DFT results

According to r2SCAN, InGeSbO6 (#149) has a bulk modulus of 184 GPa.

At the r2SCAN level, Cr3BO6 (#62) shows a shear modulus of 123 GPa and a Young's modulus of 310 GPa.

According to r2SCAN, the (100) surface of CaReSiO5 (C2/c) has an ionization potential of 4.37 eV.

At the r2SCAN level, ScAlSiO5 (#14) shows an energy of formation of -3.38 eV per atom.

According to r2SCAN+U, Ti2VO4 (#1) has a calculated least direct gap of 0.90 eV.

At the r2SCAN level, Fe2Rh3BeAl4 (#123) shows a net moment of 0.00 μB per atom.

According to r2SCAN+U, MoPO4 (P-1) has a bulk modulus of 108 GPa.

At the r2SCAN level, Mo2Mn4Zn5Al2B2 (#65) shows a density of 6.86 g/cm³, an energy above competing phases of 65 meV/atom, a cohesive energy of 3.63 eV/atom and a states at Fermi level of 0.35 per eV per atom.

At the r2SCAN level, Y2ZnRuO6 (#4) shows an energy of formation of -2.59 eV per atom.

According to r2SCAN+rVV10, CuAl2SbO6 (P1) has a density of 5.45 g/cm³, an energy above competing phases of 71 meV/atom and a cohesive energy of 5.44 eV/atom.

At the r2SCAN level, YGa4N5 (Pmn21) shows a net moment of 0.00 μB per atom.

According to SCAN, TiO2 (#15) has a volume of 16.0 Å³ per atom. In the lab, TiO2 (P42/mnm) shows a volume of 10.41 Å³/atom (diffraction).

At the r2SCAN+rVV10 level, CuS2 (#10) shows a volume of 16.6 Å³ per atom. In experiments on CuS2 (P21), the volume is 15.50 Å³/atom (293 K, diffraction).

According to PBEsol, Ti4MnAl3 (#123) has a largest atomic moment of 0.73 μB, a magnetisation of 0.02 T, a size of the spin polarisation at Fermi level of 5 % and a lead of parallel spins over the best other order of 4 meV per magnetic atom.

At the r2SCAN level, Mg3Ru2 (#213) shows a density of 5.54 g/cm³, a cohesive energy of 3.68 eV/atom and a states at Fermi level of 0.365 per eV per atom.

According to r2SCAN+rVV10, SnSi2S6 (Ibam) (no spin) has an energy of formation of -0.60 eV per atom.